- ScGaAl2N4 [P3m1]: r2SCAN formation enthalpy -1.41 eV per atom
- ordered YGa0.5Al0.5 [Fm-3m, #225]: HSE06 formation enthalpy -0.56 eV per atom
- AsP5 [Cm]: HSE06+D3(BJ) (remark: doubtful: it includes the strain energy of another functional's geometry) formation enthalpy 0.06 eV per atom
- Ta2GaC MAX phase: PBEsol formation enthalpy -0.59 eV per atom
- WTiSiGe3 [C2]: SCAN (remark: doubtful: it includes the strain energy of another functional's geometry) formation enthalpy -0.18 eV per atom
- ScHfCu4 [P4/mmm]: r2SCAN+SOC formation enthalpy -0.20 eV per atom
- ordered Ba0.5Sr0.5Te [R3m, #160]: SCAN formation enthalpy -1.93 eV per atom
- ScSnTe3 [P-31m, #162]: HSE06+D3(BJ) formation enthalpy -0.78 eV per atom
- Li2ZrO3 [Cmmm]: MACE-MPA-0 (machine-learned potential) formation enthalpy -2.83 eV per atom [expt.: Li2ZrO3 (C2/c): formation enthalpy -1762 kJ/mol (298 K, Kubaschewski's thermochemical tables)]
- Sr3In2As4 [C2/m]: r2SCAN (remark: doubtful: it includes the strain energy of another functional's geometry) formation enthalpy -1.01 eV per atom
- Cs2NaInBr4 [P2/m, #10]: HSE06 formation enthalpy -1.57 eV per atom
- L12 niobium trialuminide: HSE06 (remark: doubtful: it includes the strain energy of another functional's geometry) formation enthalpy -0.32 eV per atom [expt.: NbAl3 (I4/mmm): formation enthalpy -28.4 kcal/mol (298 K)]
- Fr2CaH4 [I4/mmm, #139]: SOGGA formation enthalpy -0.31 eV per atom
- Ba3GeO5 [P-43m, #215]: rVV10 formation enthalpy -2.63 eV per atom
- ordered ZrCuGa0.5Al0.5 [P-6m2, #187]: LDA (remark: doubtful: it includes the strain energy of another functional's geometry) formation enthalpy -0.40 eV per atom
- In4PbS3 [I4/mmm, #139]: N12 formation enthalpy -0.11 eV per atom